Simulation summary

With LDA, we obtain for h-BN (started as P63/mmc) an atomic volume of 8.7 Å^3/atom. As measured, it has a volume of 9.04 Å³/atom (diffraction). Calculations on calcium cobalt oxide (CaCo₂O₄) [Cmcm, #63] with r²SCAN yield an atomic volume of 9.4 Å^3/atom. Calculations on MgScS2I [I-4m2] (-0.75% biaxial strain in the (001) plane) with r²SCAN yield an atomic volume of 26.7 Å^3/atom. With GGA-PBEsol, we obtain for CaTlBi intermetallic [F4̄3m, #216] an atomic volume of 33.7 Å^3/atom. With GGA-PBE, we obtain for TiSiC2 [R3m] an atomic volume of 12.0 Å^3/atom. Calculations on HgBaBi intermetallic [P6̄m2, #187] with PET-MAD-S 1.6 (machine-learned potential) yield an atomic volume of 36.2 Å^3/atom. Calculations on scandium gallium nitride (Sc₂GaN₃) [Immm, #71] with GGA-PBEsol yield an atomic volume of 10.6 Å^3/atom. With GGA-PBEsol, we obtain for LiAg2H6 [P321] an atomic volume of 8.9 Å^3/atom. Calculations on indium copper oxide (InCu₃O₂) [Pmma, #51] with SevenNet-l3i5 (machine-learned potential) yield an atomic volume of 15.3 Å^3/atom. Calculations on silver chromium sulfide (AgCrS₂) [R3m, #160] with GGA-PBEsol yield an atomic volume of 17.4 Å^3/atom. Experimentally, it has a volume of 18.11 Å³/atom (diffraction). With SevenNet-l3i5 (machine-learned potential), we obtain for GeSiO₄ [C2/m, #12] an atomic volume of 8.8 Å^3/atom. With GGA-PBE, we obtain for erbium iron phosphide (Er₁₁Fe₄P₆) [C2/m, #12] an atomic volume of 20.2 Å^3/atom. With GGA-PBE, we obtain for CuAu-ordered Ga₂PAs an atomic volume of 22.2 Å^3/atom. Calculations on In₄Ga₄SSe₇ [P3m1, #156] (+1.5% biaxial strain in the (0001) plane) with SevenNet-l3i5+D3(BJ) (machine-learned potential) yield an atomic volume of 27.4 Å^3/atom. Calculations on calcium osmium hydride (Ca₂OsH₆) [Fm3̄m, #225] with GGA-PBE yield an atomic volume of 10.6 Å^3/atom. With GGA-PBE, we obtain for lithium tantalum oxide (LiTaO₃) [Cmcm, #63] an atomic volume of 14.4 Å^3/atom. When LiTaO3 (R3c) is measured, the volume is 10.57 Å³/atom (293 K, diffraction). Calculations on cuprite Cu₂O (at 6 GPa) with rigid-ion Morse (force field) yield an atomic volume of 12.4 Å^3/atom. Experimentally, Cu2O (Pn-3m) at ambient pressure has a volume of 12.97 Å³/atom (diffraction). Calculations on cobalt zirconium silicide (Co₂ZrSi₂) [I4/mmm, #139] (+2% biaxial strain in the (001) plane) with SevenNet-l3i5 (machine-learned potential) yield an atomic volume of 13.8 Å^3/atom. Calculations on tetragonal ZrOS (+1% uniaxial strain along [110]) with GGA-PBEsol yield an atomic volume of 13.5 Å^3/atom. In experiments on unstrained ZrOS (P213), the volume is 15.40 Å³/atom (diffraction). With SevenNet-0 (machine-learned potential), we obtain for tin zirconium titanium oxide (Sn₂ZrTiO₆) [Amm2, #38] (+0.75% biaxial strain in the (001) plane) an atomic volume of 14.5 Å^3/atom. Calculations on niobium vanadium oxide (Nb₃VO₈) [Cmmm, #65] (-2% uniaxial strain along [010]) with r²SCAN (remark: not the ground state) yield an atomic volume of 11.3 Å^3/atom. With PET-OMat-S (machine-learned potential), we obtain for MgZn₃S₂Se₂ [P3m1, #156] (at 8 GPa) an atomic volume of 20.3 Å^3/atom. Calculations on MgTe [F-43m] with PET-MAD-S 1.6 (machine-learned potential) yield an atomic volume of 33.7 Å^3/atom. When MgTe (P63mc) is measured, the volume is 33.00 Å³/atom (diffraction). With GGA-PBEsol, we obtain for ilmenite-type MnNiO₃ (-0.8% biaxial strain in the (11-20) plane) an atomic volume of 8.9 Å^3/atom.